At the LDA level, Y2VCu3 intermetallic [R-3m, no. 166] shows an average DOS within approximately ±0.2 eV of the Fermi level of 1.044 states/eV per atom, a spin polarisation near the Fermi level of -0.56 % and a maximum local spin moment of 2.416 μB.
At the rev-vdW-DF2 level, Ti3S2Se4 [P-3m1] shows an average DOS within approximately ±0.2 eV of the Fermi level of 0.312 states/eV per atom.
According to HSE06, Nb3Ni intermetallic [Pm-3n, no. 223] has an average DOS within approximately ±0.2 eV of the Fermi level of 0.573 states/eV per atom.
At the WC level, TiAu4 intermetallic [I4/m, no. 87] shows an average DOS within approximately ±0.2 eV of the Fermi level of 0.703 states/eV per atom.
According to r2SCAN+SOC, TaW5Nb2 intermetallic [I4/mmm, no. 139] (cell parameters taken from TaW5Mo2) has an average DOS within approximately ±0.2 eV of the Fermi level of 0.416 states/eV per atom.
At the LDA level, Zr3WIn2C2 [P3m1] shows an average DOS within approximately ±0.2 eV of the Fermi level of 0.358 states/eV per atom.
At the PBEsol level, rock-salt ZrN shows an average DOS within approximately ±0.2 eV of the Fermi level of 0.327 states/eV per atom, an average Fermi velocity of 10.32 10⁵ m/s, a directionally averaged bare plasma frequency of 8.894 eV and a mean ρ0 × λ over crystal directions of 6.623 10⁻¹⁶ Ω m². Measurements on ZrN (Fm-3m) find a plasma energy of 8.07 eV (film, 295 K, Drude-Lorentz fit to published optical spectra).
At the LDA level, Sr2Co2OSe2F2 [I4/mmm, no. 139] (P = 12 GPa) (remark: doubtful) shows an average DOS within approximately ±0.2 eV of the Fermi level of 0.667 states/eV per atom.